First-principles data

1. Cd3As2 (I41/acd): BLYP formation energy from the elements -0.14 eV/atom [measured: formation enthalpy -56.01 kJ/mol (emf of a molten-salt cell)]
2. perovskite strontium germanate: r²SCAN+rVV10 bulk modulus B0 199 GPa [measured: bulk modulus 203 GPa (powder, synchrotron X-ray diffraction at 22-55 GPa)]
3. lanthanum oxybromide (P4/nmm): vdW-DF-cx formation energy from the elements -3.11 eV/atom
4. vacancy-ordered double perovskite cesium tellurium bromide (Fm-3m): vdW-DF3-opt2 formation energy from the elements -1.14 eV/atom
5. calcium gallate (Pna2_1): BLYP volume 14.0 Å³/atom [measured: volume 12.69 Å³/atom (diffraction)]
6. AlB2-type holmium diboride: revTPSS formation energy from the elements -0.67 eV/atom
7. Heusler Mn2VAl (Fm-3m): r²SCAN+D3 formation energy from the elements -0.36 eV/atom
8. Ba2V4Te3O18 (C2/c): BLYP (remark: it relaxed far from the starting structure) calculated band gap Eg 2.88 eV
9. α-cadmium sulfate (Pmn2_1): PBE0 lattice constant a 6.516 angstrom, cell length b 4.802 angstrom, c lattice constant 4.830 angstrom [measured: a = 6.558, b = 4.698, c = 4.719 Å (diffraction, on the paper's own axes)]
10. CuSCN (Pbca): HSE06 hybrid DFT lattice constant a 6.749 angstrom, cell length b 11.008 angstrom, c lattice constant 7.326 angstrom [measured: a = 6.662, b = 10.994, c = 7.224 Å (diffraction, on the paper's own axes)]
11. ScOs2 (P63/mmc): B3LYP magnetization M 0.16 μB/atom
12. cobalt(II) fluoride (P4_2/mnm): HSE06 hybrid DFT (remark: in its own antiferromagnetic order) magnetization M 0.00 μB/atom
13. sodalite-type Ca4Al6WO16 (I-43m): RPBE bulk modulus B0 77 GPa [measured: Ca4Al6WO16 (sodalite type): bulk modulus 59 GPa]
14. spinel-type potassium tetracyanomercurate: optB88-vdW elastic tensor component C33 22.4 GPa, elastic tensor component C44 1.4 GPa, elastic tensor component C66 1.4 GPa
15. C14 TaMn2: optB86b-vdW spin contribution to the Ta magnetic moment 0.01 μB, spin contribution to the Mn magnetic moment 0.83 μB
16. Pb2(VO)3(SeO3)5 (Pnma): r²SCANh (remark: in its own antiferromagnetic order) magnetization M 0.00 μB/atom